Calculated properties

crystal	symmetry	system	expt.	theory	remark	result
Mg3Al2Se6	R3	-	-	DD-r2SCANH with spin-orbit coupling	-	theoretical Eg 3.93 eV
Y₂Sc₂Hg₂O	I4/mmm	-	-	r2SCAN meta-GGA	-	theoretical Eg 0.00 eV
Ti₅N₄	I4/m	-	-	r2SCAN meta-GGA	-	theoretical density 5.19 g/cm^3; cohesive energy per atom 6.54 eV atom⁻¹; density of states at the Fermi level 0.47 per eV per atom
BaCu₂O₂	I4₁/amd	-	-	HSE06 hybrid DFT	-	lattice thermal conductivity along the most conductive direction at 300 K from the Boltzmann transport equation with HSE06 2.79 W m-1 K-1
Fe₂Al₄O₉	P3̄c1	-	-	r2SCAN meta-GGA	-	magnetization M 0.00 μB/atom
GdPt₂Ga₂	P4/nmm	-	-	r2SCAN meta-GGA	-	volume per atom 18.4 Å3/atom
Mg₂Ge₃O₈	P6₃mc	-	-	DD-r2SCANH with spin-orbit coupling	-	DD-r2SCANH minimum direct gap minus fundamental gap 0.04 eV
Mg₂CdZnSe₄	I4̄2m	-	-	r2SCAN+rVV10	-	theoretical smallest direct gap 2.23 eV
ErNiGa₄	Cmcm	-	-	DFT (PBEsol)	-	E_f -0.57 eV atom⁻¹
TiAuGa2	P4/mmm	-	-	r2SCAN, quasi-harmonic to first order	-	direction-averaged linear expansion coefficient αL(300 K) computed with the r2SCAN functional 14.5 ppm/K; average linear thermal expansion coefficient from 300 to 1000 K calculated with r2SCAN 15.1 ppm/K; average Grüneisen parameter at 300 K (r2SCAN) 2.22; r2SCAN thermal pressure coefficient at 300 K 5.59 MPa/K
Al₃BN₄	Cm	-	-	r2SCAN+rVV10	-	theoretical density 3.32 g/cm^3; energy relative to competing phases 251 meV per atom; cohesive energy per atom 5.95 eV atom⁻¹
Sr₂BiVO₆	Cmc2₁	-	-	r2SCAN+U	-	magnetization M 0.00 μB/atom
FeAg	P4/mmm	-	-	r2SCAN meta-GGA	-	magnetization M 1.52 μB/atom
TiNb₃O₆	R3̄	gap: HSE06, wavelength: 589, thickness: 500	-	r2SCAN meta-GGA	-	theoretical Kane energy EP of the lowest direct interband transition 0.14 eV
LaYO2(O2)	P21/m	(001) surface	-	r2SCAN meta-GGA	-	E_surf 0.88 J/m²
Fe₁₄CoGe	Cmmm	-	-	r2SCAN meta-GGA	-	magnetization M 2.41 μB/atom
(112) Y₂Ni₄AlSi₃ surface	P4̄m2	ISPIN = 1	-	r2SCAN meta-GGA	-	E_vac − EF 4.09 eV
Sc3TiN4	Cmmm	-	-	DFT (PBEsol)	-	incompressibility 235 GPa
GaAlO₃	Pna2₁	-	GaAlO3 (alloy, R-3c): band gap = 6.45 eV (film, XPS energy-loss onset)	HSE06 hybrid DFT	-	theoretical Eg 5.48 eV
ZrTa₃C₄	Cmmm	spin-orbit: if heavy	-	the Boltzmann equation for a metal (r2SCAN, scaled by Ziman's formula, with PBEsol's spin-orbit correction)	-	electrical resistivity due to phonon scattering at 77 K in the Ziman approximation, using r2SCAN with any correction for spin-orbit interaction 3.40 μΩ cm
BaCu₂SiS₄	I222	-	-	HSE06 hybrid DFT	-	HSE06 maximum zone-center phonon frequency without the non-analytical term correction 514 cm^-1; absolute Raman efficiency of the dominant line in the 150 to 450 cm⁻¹ window at the HSE06 level 437.6 10⁻⁹ per cm and steradian; HSE06-calculated total Raman efficiency S_tot in the 150–450 cm⁻¹ window without LO lines 861.6 10⁻⁹ per cm and steradian; area of the most intense Raman band in the 150–450 cm⁻¹ range as a percentage of the full-spectrum area (HSE06) 39 %; HSE06 frequency of the most intense Raman mode in the 150–450 cm⁻¹ range 388 cm^-1
AgHg₂AlS₄	I4̄	-	-	perturbation theory (r2SCAN)	-	high-frequency dielectric constant ε∞ used in the AMSET calculation 7.1
GeV2O6	P-1	-	-	r2SCAN+U	the magnetic order is undecided	largest atom-resolved magnetic moment 0.81 μ_B; saturation magnetization 0.25 T; energy advantage of parallel spin alignment over the best alternative arrangement 0.0 meV per magnetic atom
La₃AlO₆	Cmc2₁	-	-	r2SCAN meta-GGA	-	magnetization M 0.00 μB/atom